PET-OMat-S+D3(BJ) (machine-learned potential) gives KHCl2 (R-3m, no. 166) (remark: without LO-TO splitting) a highest phonon wavenumber at q = 0 (without LO–TO splitting) of 908 cm⁻¹.
GGA-PBEsol predicts that beta-CuCNS (P63mc, no. 186) (-1.6% uniaxial strain along [1-100]) has a cell volume per atom of 17 Å^3/atom. In the lab, unstrained CuCNS (Pbca) shows a volume of 16.53 Å³/atom (diffraction).
r2SCAN+rVV10 predicts that SnPt4SSe9 (P3m1) has a cell volume per atom of 22 Å^3/atom.
GGA-PBEsol gives BaAl2HfO6 (R-3, no. 148) a median photon energy of the optical transitions of 10.10 eV.
TM gives Ca4Zn2N2BiSb (P4/mmm) (+3% shear strain between [001] and [110]) an electronic density of states near the Fermi level (within about 0.2 eV) of 0.097 states/eV per atom, an E_strain of 3.476 meV per atom and a tangential stress of 1.844 GPa.
DFT-LDA predicts that WMoSSe2Te (P3m1, no. 156) has a calculated band-gap energy of 0.0 eV.
rVV10 gives Ru4Co2NiAl7 (C2/m) (remark: doubtful: it includes the strain energy of another functional's geometry) a ΔE_f of -0.6 eV per atom.
MN15-L gives Cs2NaVI6 (P-3m1, no. 164) a magnetic moment per atom of 0.2 μB/atom.
HSE06 hybrid DFT gives CaRuO4 (I41/amd) a reflectance (589 nm) of 13.13 %, an index of refraction at 589 nm of 2.136, an extinction coefficient κ (λ = 589 nm) of 0.000, an index of refraction at 193 nm of 2.334 and an extinction coefficient κ (λ = 193 nm) of 0.792.
MACE-MPA-0 (machine-learned potential) predicts that Li2CuAsS4 (I-42m) has a cell volume per atom of 20 Å^3/atom.
TASK predicts that NaLuTe2 (R-3m, no. 166) has a calculated lowest direct band-gap energy E_dir of 3.474 eV.
HSE12 predicts that V2TeSe6 (P-31m) has a calculated band-gap energy of 0.0 eV.
HSE06 hybrid DFT gives GaGeBi2 (Fm-3m) a cell volume per atom of 25 Å^3/atom.
MACE-MPA-0 (machine-learned potential) predicts that Fe4NiAl5 (P4/mmm, no. 123) has a cell volume per atom of 12 Å^3/atom.
rev-vdW-DF2 gives ZrN2O6F2 (P-3m1, no. 164) a ΔE_f of -1.1 eV per atom.
r2SCAN+D3(BJ) predicts that C2H2N6O4 (P21/c, no. 14) (at 4.5 GPa) has a lattice constant a of 8.328 Å, a unit-cell parameter b of 7.442 Å, a c of 9.307 Å, a density of 2.244 g/cm³, a nearest-neighbor distance averaged over all atoms of 1.219 Å and a min. C–1NN distance of 1.083 Å. Measurements on C2H2N6O4 (P21/c) find a = 9.213, b = 7.761, c = 10.18 Å (single crystal, 293 K, single-crystal X-ray diffraction, on the paper's own axes).
GFN1-xTB (tight binding) gives Ga4AlBAs6 (P3m1) (+2% biaxial strain in the (11-20) plane, other dimensions held) an E_strain of 8.199 meV per atom and a mean in-plane stress σ_∥ (positive = tensile) of 2.853 GPa.
GGA-PBEsol predicts that V2PtNi3 (P4/mmm) has a ΔE_f of -0.2 eV per atom.
GGA-PBEsol gives V7Ir (I4/mmm, no. 139) a minimum optical phonon frequency ω_min at the Γ point (imaginary modes negative) of 151.2 cm⁻¹.
vdW-DF-cx predicts that C10H14N4NiO10 (P-1, no. 2) (at 6 GPa) has a magnetic moment per atom of 0.1 μB/atom.
TM predicts that Zn3Ga2Se6 (R3) (+2% biaxial strain in the (10-10) plane) has a calculated lowest direct band-gap energy E_dir of 1.395 eV.
B3LYP predicts that Cd3SbBr3 (Pm, no. 6) (on the lattice of Cd3SbI3) has a calculated lowest direct band-gap energy E_dir of 1.534 eV.
r2SCAN meta-GGA predicts that Li7NbO6 (R3, no. 146) (+2% biaxial strain in the (11-20) plane) has a harmonic mean of the directional hole effective masses of 1.326 m0, an E_strain of 3.818 meV per atom and a mean in-plane stress σ_∥ (positive = tensile) of 4.022 GPa.
SevenNet-l3i5 (machine-learned potential) gives CaLaPd2As2 (P-3m1) (-1.5% biaxial strain in the (0001) plane) an E_strain of 4.979 meV per atom and a mean in-plane stress σ_∥ (positive = tensile) of -2.408 GPa.
r2SCAN meta-GGA gives Pt2Al3 (P-3m1, no. 164) (+1.2% uniaxial strain along [0001]) a ⟨ε_⊥⟩ of -0.313 %.
rev-vdW-DF2 predicts that TiSn2S3Se3 (R3, no. 146) (+2% uniaxial strain along [11-20]) has a cell volume per atom of 24 Å^3/atom.
PBEsol+SOC gives TaV5Rh2 (P-4m2, no. 115) (+1% biaxial strain in the (001) plane) (remark: doubtful: the average over energy may be far from the value at the Fermi level itself, and can even change the other way) an electronic density of states near the Fermi level (within about 0.2 eV) of 0.859 states/eV per atom.
GGA-PBEsol predicts that CdHgGe2P3As (P1, no. 1) (on the lattice of ZnHgGe2P3As) has an electron effective mass m* of 0.05 m0.
GGA-PBEsol gives Nb4Co3Ni3Cu2 (Pm, no. 6) (+1.6% biaxial strain in the (001) plane) a cell volume per atom of 13 Å^3/atom.
r2SCAN meta-GGA gives CrMn3Ni2 (Amm2, no. 38) (at 4 GPa) a cell volume per atom of 10 Å^3/atom.
r2SCAN meta-GGA gives CdCoAl4O8 (F-43m) (on the lattice of CoCuAl4O8) a calculated band-gap energy of 2.2 eV.
AM05 predicts that In3Al2B2N7 (I4mm, no. 107) (remark: doubtful: it includes the strain energy of another functional's geometry) has a ΔE_f of -0.1 eV per atom.